How well do first-principles methods describe Na3Mg(CO3)(PO4) (P21/m)?

Volume
- calculated, r2SCAN: 11.47 Å³/atom
- calculated, PBE0: 11.63 Å³/atom
- calculated, r²SCAN+U: 11.47 Å³/atom
- experiment: 11.58 Å³/atom (300 K, diffraction)

Density
- calculated, r²SCAN+U: 2.77 g/cm³
- calculated, PBE0: 2.73 g/cm³
- calculated, r2SCAN: 2.77 g/cm³
- experiment: 2.646 g/cm³ (bradleyite)
- experiment: 2.723 g/cm³ (bradleyite, calculated from X-ray cell)
- experiment: 2.72 g/cm³ (bradleyite, X-ray cell)